| compound | space group | case | theory | remark | result | lab value |
|---|---|---|---|---|---|---|
| Au₂BaMg | - | (112̄0)-oriented slab, about 14 Å thick, orientation given in the ordered crystal's axes, with silver in place of the outermost gold | HSE12 | - | WF 3.12 eV | - |
| AlCa₃O | Pm3̄m | tantalum-for-calcium substitution (Ta(Ca)), substituted fraction x = 1/24 | DFT (r2SCAN) | doubtful | substitution energy E_sub 2.43 eV | - |
| Ca₃MnN₃ | Cmcm | neutral manganese vacancy defect (Vac(Mn)), 56-atom supercell | r2SCAN+rVV10 | doubtful: the moment doesn't fit the electron count, so bands are partly filled on this k-mesh | total magnetization of the cell 2.701 μB; largest on-site spin moment 1.480 μB | - |
| ordered Hg₀.₂Zn₀.₈S₀.₂Te₀.₈ | R3m | - | PET-OMat-S (machine-learned potential) | - | Voigt–Reuss–Hill shear modulus 18.62 GPa; Young's modulus E in the Hill approximation 48.80 GPa; elastic modulus C11 69.33 GPa; elastic modulus C12 29.97 GPa; elastic modulus C13 25.55 GPa; elastic modulus C33 85.92 GPa | - |
| PdSbSr | P6̄m2 | (112̄0) surface plane, 4.5 Å slab | hybrid DFT (HSE06) | - | density of electronic states g(E) within roughly 0.2 eV on either side of the Fermi level 0.763 states/eV per atom | - |
| Cu₂MgSe₄Si | I4̄2m | - | RS-DDH | - | calculated largest spacing between adjacent energy levels near the Fermi level 1.845 eV; calculated energy separation between the highest filled and lowest empty states 1.845 eV | - |
| Al₅CuRu₄ | P4/mmm | (101) surface plane, 11.8 Å slab | DFT (LDA) | - | WF 3.93 eV | - |
| FeHfMgSc | P4mm | (110) surface plane, 6.5 Å slab | DFT (PBEsol) | - | surface energy γ 1.46 J/m² | - |
| Zr2Ta3Si4 | P21/c | - | DFT (r2SCAN) | - | cell volume per atom 16.5 Å3/atom | - |
| MoO₅V | P4/n | - | DFT (PBEsol) | - | cell volume per atom 13.6 Å3/atom | volume 13.30 Å³/atom (diffraction) |
| PtTe | R-3m | I substituting for Te, 1 in 26 | optB86b-vdW | doubtful: it includes the strain energy of another functional's geometry | substitution energy E_sub 0.13 eV | - |
| Ca₄MgSe₅ | R3̄m | neutral selenium interstitial (Seᵢ), 40 atoms per supercell, pure elements as reference | DFT (PBEsol) | - | formation energy E_f 1.79 eV | - |
| Ba₂O₆ScTa | P4/mmm | neutral oxygen interstitial (Oᵢ), 40 atoms per supercell, pure elements as reference | DFT (LDA) | doubtful: it includes the strain energy of another functional's geometry | formation energy E_f 0.01 eV | - |
| Bi₂CaCdNPSr₄ | P4mm | - | BEEF-vdW | - | formation energy -0.79 eV/atom | - |
| Cu6BiSbSe8 | Amm2 | - | OFR2 | doubtful: it includes the strain energy of another functional's geometry | formation energy -0.16 eV/atom | - |
| ordered Sr₀.₈Ca₀.₂O | I4/m | - | r2SCAN+D3(BJ) | - | calculated lowest direct band-gap energy E_dir 3.932 eV | - |
| CsMnCl3 | R3m | Cu substituting for Mn (site 2 of 3), 1 in 6 | BEEF-vdW | - | calculated largest spacing between adjacent energy levels near the Fermi level 1.821 eV; calculated energy separation between the highest filled and lowest empty states 0.000 eV | - |
| SrMo2Si2C | P4/mmm | - | PBEsol+DMFT | - | largest long-lived d-shell local moment in the paramagnetic state 0.180 μB; largest equal-time local magnetic moment of any d shell 1.725 μB | - |
| Ag₆As₂Sr | P4/mmm | - | optB86b-vdW | - | density of electronic states g(E) within roughly 0.4 eV on either side of the Fermi level 0.320 states/eV per atom | - |
| Rb5Hg19 | I4/m | Cd substituting for Hg (4-fold site), 1 in 19 | DFT (PBEsol) | - | density of electronic states g(E) within roughly 0.4 eV on either side of the Fermi level 0.362 states/eV per atom | - |
| AlTi₇ | Fm3̄m | neutral titanium vacancy defect (Vac(Ti)) (next to 2 Al and 10 Ti), supercell size: 32 atoms, chemical potential limit: Ti-rich | optB88-vdW | doubtful: it includes the strain energy of another functional's geometry | formation energy E_f 1.94 eV | - |
| ordered In₀.₂₅Al₀.₇₅BAs₂ | Cm | neutral arsenic antisite on the boron site (As(B)) (site 2 of 4), 48 atoms per supercell, pure elements as reference | DFT (LDA) | doubtful: it includes the strain energy of another functional's geometry | formation energy E_f 0.14 eV | - |
| TiNb2Cu | P4mm | neutral Ti-on-Nb antisite (next to 4 Cu, 8 Nb and 2 Ti), 32-atom cell | DFT (r2SCAN) | - | average outward breathing displacement of the defect's nearest neighbours -0.015 Å; largest displacement magnitude among host-lattice atoms 0.037 Å | - |
| ordered AgGaS₀.₅Te₁.₅ | C2 | antimony-for-tellurium substitution (Sb(Te)) (site 1 of 2), substituted fraction x = 1/12 | MACE-MPA-0 (machine-learned potential) | - | substitution energy E_sub 0.82 eV | - |